DFT results

Compound; Symmetry; Case; Functional; Remark; net magnetization [μB/atom]; lab value
MnCrB8; P2/m; -; PBE; -; 0.1; -
AgCrSe2 (silver chromium diselenide); R3m; AFM, alternating (10-11) planes; mBJ; -; 0.0; AgCrSe2 (hexagonal delafossite-type, polar R3m): saturation moment per atom 0.7 μB (single crystal, in a saturating field, pulsed-field magnetization)
Mn2CoSrO6; C2/m; -; PBE+U; -; 0.7; -
MnKSe2O8; P-1; -; r2SCAN; -; 0.3; -
spinel cobalt chromite; -; -; PBEsol; -; 1.3; saturation moment per atom 0.0257 μB (spinel, 0 K)
CuNi5Ru; P-6m2; -; PBE; -; 0.3; -
Al2CoRh; C2/m; -; r2SCAN; not the ground state; 0.3; -
NiPtCo6; P-6m2; under uniaxial strain of +2% in the [11-20] direction; LDA; -; 1.3; -
MnHgTe2; R3m; -; PBE; "not the ground state; doubtful: the smearing may have much effect on the result"; 1.2; -
CuCo; P63/mmc; -; LAK; -; 0.9; -
MnTe; Cmc21; +0.75% uniaxial strain along [010]; PBEsol; -; 0.0; -
Fe2MoB4; Immm; under uniaxial strain of -0.75% in the [001] direction; LAK; doubtful: the cells may be in different spin or electronic states, so their differences needn't come from the stated change; 0.4; -
AlCo; Pm-3m; on the lattice of TiCo; r2SCAN; -; 0.2; -
EuTiO3 (europium titanium oxide); Pm-3m; biaxial ε∥ = -2.4%, (110) plane; PBEsol; -; 1.4; unstrained EuTiO3 (I4/mcm): saturation moment per atom 1.386 μB (powder, in a saturating field, 1.3 K, saturation magnetisation above 1.4 T)
Ba2CaOsO6; Fm-3m; +2.25% biaxial strain in the (111) plane; r2SCAN; -; 0.2; -
NiMnTe2; P-3m1; -; LDA; -; 0.8; -
KMnHf2F11; P-1; -; r2SCAN; -; 0.3; -
NiCo3Fe4; Pmm2; biaxial ε∥ = -2%, (010) plane; PBE; -; 1.6; -
MnFe2Pt4Ni5; Pmm2; -; LDA; -; 1.1; -
ReFe6Ca4O16; Fmm2; -; PBE+U; -; 0.0; -
hübnerite (manganese(II) tungstate); -; biaxial ε∥ = +4.5%, (100) plane; r2SCAN+rVV10; -; 0.8; -
TiCrCN; Cm; +1.2% shear, axes [001] and [010]; PBE; -; 0.0; -
Pt2FeMn; Pmmm; under uniaxial strain of -1.6% in the [010] direction; PBE; -; 0.0; -
Fe8NbHf3; P3m1; under uniaxial strain of -0.8% in the [0001] direction; LAK; -; 1.3; -
NiPdPtFe; Pmmm; -; r2SCAN; -; 1.3; -
SnNiO2Cl2; -; nanosheet; PBE+U; -; 0.3; -
Ru2ReSi; Fm-3m; fixed CrRu2Si cell; PBEsol; -; 0.2; -
CrMoS6; Fm-3m; -; LDA; -; 0.1; -
La2FeO4; Fmmm; -; HSEsol; not the ground state; 0.0; -
MnMgGe2N4; Cm; -; LDA; not the ground state; 0.6; -
NiVSi; F-43m; -; PBEsol; -; 0.3; -
MnLi2N2O8; P4bm; -; r2SCAN; -; 0.2; -